First-principles data

crystal	space group	case	method	remark	result	measured
MnCoAl12	Amm2	-	DFT-PBE	-	enthalpy of formation -0.19 eV/atom	-
wurtzite SiGe	P63mc	-	PW91	-	V/N 21.9 Å³ per atom	-
sodium orthoantimonate	P4̄3n, cubic	+2% biaxial strain in the (111) plane	PET-OMat-S (machine-learned potential)	-	elastic strain energy 1.649 meV/atom; average in-plane stress (tensile positive) 0.895 GPa	-
CaCl2-type calcium bromide	Pnnm, orthorhombic	+2.4% biaxial strain in the (100) plane	PBE+D3(BJ)	-	lowest zone-center optical phonon frequency (negative if imaginary) 45.47 cm-1	-
CoNi₂Si₆	P3̄m1, trigonal	+1.2% uniaxial strain along [0001]	DFT-PBEsol	-	mean transverse normal strain -0.261 %	-
SiGe₇	P4̄3m, cubic	-1.5% biaxial strain in the (001) plane	B3PW91	doubtful: the step to a band edge, which was taken from another method's bands, may not hold here	calculated smallest direct gap 1.157 eV	-
mercury(II) oxide	Imm2, orthorhombic	-	PBE+D4	-	energy difference ΔE with respect to the Pnma phase 111.5 meV/atom	-
GaAlAsBi	Pmm2	-	DFT-PBE	-	V/N 28.2 Å³ per atom	-
WMoS₆	P4mm, tetragonal	-	DFT-PBE	-	calculated density 2.975 g/cc; average nearest-neighbor distance 2.222 Å; lattice constant a 6.355 Å; c-axis length 6.525 Å; mean first-shell distance ⟨R⟩ for the S site 2.286 Å	-
In2NAs	P-4m2	-	DFT-PBEsol	doubtful	DOS near E_F (about ±0.2 eV) 0.144 states/eV per atom	-
WMoO6	P21	+2.4% biaxial strain in the (001) plane	DFT-PBEsol	-	elastic strain energy 2.505 meV/atom; average in-plane stress (tensile positive) 1.552 GPa	-
Pt₂CoIrSi₄	Pm, monoclinic	-	DFT-PBE	-	enthalpy of formation -0.66 eV/atom	-
SnSi₄C₃Ge₂	R3m, rhombohedral	-	rev-vdW-DF2	-	V/N 15.0 Å³ per atom	-
hexagonal rhenium diboride	P6₃/mmc, hexagonal	-1% uniaxial strain along [1-100]	DFT-r2SCAN	-	V/N 9.0 Å³ per atom	unstrained ReB2 (P63/mmc): volume 9.08 Å³/atom (diffraction)
Cu₂ScAlO₄	P3̄m1, trigonal	-	DFT-r2SCAN	-	electron band mass 0.63 m₀	-
BaYAu₂O₅	P4/mmm, tetragonal	-	MACE-MPA-0 (machine-learned potential)	-	Voigt–Reuss–Hill shear modulus 26.15 GPa; Young's modulus E in the Hill approximation 71.71 GPa; single-crystal elastic constant C11 232.1 GPa; single-crystal elastic constant C12 106.3 GPa; single-crystal elastic constant C13 67.02 GPa; single-crystal elastic constant C33 72.60 GPa	-